Simulation summary

Li2InGaO4 (space group I-4) / HSE06 / volume 11.8 Å³ per atom
PuNi3-type ThFe3 (space group R-3m) / r²SCAN / volume 16.4 Å³ per atom [measured: volume 16.27 Å³/atom (diffraction)]
La3Y2Si3 (space group P6_3/mcm) / r²SCAN / volume 27.8 Å³ per atom
CaAuH (space group P4/nmm) / HSE06 / volume 17.6 Å³ per atom
Lu2BN2 (space group Cmcm) / r²SCAN / volume 11.9 Å³ per atom
CuTe2 (space group P-3m1) / r2SCAN+rVV10 / volume 23.2 Å³ per atom
SrPtHg8 (space group P4/mmm) / r²SCAN / volume 24.5 Å³ per atom
La2Th3Al3C (space group P63/mcm) / r2SCAN+rVV10 / volume 26.3 Å³ per atom
BaCo2Ge2O7 (space group Cmcm) / r²SCAN / volume 15.2 Å³ per atom
ScI3 (space group R-3) / r2SCAN+rVV10 / volume 37.9 Å³ per atom
TiNb10Cu (space group P3m1) / r²SCAN / volume 17.4 Å³ per atom
Sc2Rh2IrZn (space group P-3m1) / r²SCAN / volume 15.3 Å³ per atom
BiAs (space group R3m) / vdW-DF3-opt2 / volume 28.1 Å³ per atom
Y5In2As (space group Amm2) / r²SCAN / volume 27.7 Å³ per atom
Zr2HS3Br3 (space group Cm) / r2SCAN+rVV10 / volume 25.4 Å³ per atom
CsCu3O2 (space group P-3m1) / HSE06 / volume 22.6 Å³ per atom [measured: volume 21.65 Å³/atom (diffraction)]